DFT results

NaLaMgWO$_{6}$ in C2/m by r2SCAN => formation energy -2.91 eV/atom
Y$_{17}$Zr$_{6}$MoO$_{36}$ in P1 by r2SCAN => formation energy -3.62 eV/atom
In$_{3}$Te$_{2}$Se$_{2}$ in C2/m by r²SCAN+rVV10 => formation energy -0.51 eV/atom
ScCo$_{2}$Ni$_{2}$InSn$_{2}$ in P$\bar{4}$m2 by r2SCAN => formation energy -0.16 eV/atom
NdHfSbO6 in P312 by r2SCAN => formation energy -2.92 eV/atom
Cu3AsSe4 in I-42m by r²SCAN+rVV10 => formation energy -0.18 eV/atom [experiment: formation enthalpy = -146.3 kJ/mol (powder, 298 K, EMF)]
Mg8Pt4B in Fd-3m by r2SCAN => formation energy -0.70 eV/atom
PbMn15O4F24 in Cm by r²SCAN+U => formation energy -2.73 eV/atom
NaNb$_{2}$Te$_{4}$ in P3m1 by r²SCAN+rVV10 => formation energy -0.64 eV/atom
Y$_{5}$Ni$_{6}$ in Cmmm by r2SCAN => formation energy -0.37 eV/atom
LiCa$_{2}$CuN$_{2}$ in P4$_{2}$/mnm by r2SCAN => formation energy -0.76 eV/atom
IrSbSe$_{4}$ in C2/m by r2SCAN => formation energy -0.37 eV/atom
BaTh₃₁ in Pm-3m by r2SCAN => formation energy 0.05 eV/atom
MgBeTe$_{2}$ in I$\bar{4}$2d by r2SCAN => formation energy -0.72 eV/atom
gamma-Cu$_{9}$Al$_{4}$ by r2SCAN => formation energy -0.23 eV/atom [experiment: formation enthalpy = -294 kJ/mol (298 K)]
Mo2CuP in C2/m by r2SCAN => formation energy -0.23 eV/atom
tin tungstate in Pnna by r2SCAN => formation energy -2.03 eV/atom [experiment: SnWO4 (phase not stated): formation enthalpy = -1163 kJ/mol (298 K)]
Bi$_{15}$Mg$_{32}$VO$_{72}$ in P3 by r2SCAN => formation energy -2.08 eV/atom
Pd$_{3}$Cu in R$\bar{3}$m by r2SCAN => formation energy -0.04 eV/atom
Co$_{3}$ZnN in Pm$\bar{3}$m by r2SCAN => formation energy -0.05 eV/atom
Bi16Sn15WO56 in P-1 by r2SCAN => formation energy -1.62 eV/atom
zinc arsenide in P4$_{2}$/nmc by r²SCAN+rVV10 => formation energy -0.20 eV/atom [experiment: formation enthalpy = -136 kJ/mol]
Sc$_{5}$Sb$_{2}$Te$_{2}$ in Cmce by r²SCAN+rVV10 => formation energy -1.10 eV/atom
Ho$_{2}$InSe in P4/nmm by r2SCAN => formation energy -1.15 eV/atom
Sc$_{2}$V$_{3}$O$_{8}$ in C2/m by r2SCAN => formation energy -3.12 eV/atom
MnGe(BO3)2 in R-3 by r²SCAN+U => formation energy -2.35 eV/atom
Ta$_{2}$GeC in P6$_{3}$/mmc by r2SCAN => formation energy -0.54 eV/atom
K16Bi7InCl40 in Cm by HSEsol => formation energy -1.64 eV/atom
AgPd$_{2}$Se$_{3}$ in P$\bar{3}$m1 by r2SCAN => formation energy -0.32 eV/atom
β-SrGe(PO$_{4}$)$_{2}$ by r²SCAN+rVV10 => formation energy -2.60 eV/atom
Y$_{3}$ZrN$_{4}$ in R$\bar{3}$m by r²SCAN+rVV10 => formation energy -2.04 eV/atom
Pu$_{2}$ZnBi$_{4}$ in P$\bar{4}$m2 by r2SCAN => formation energy -0.48 eV/atom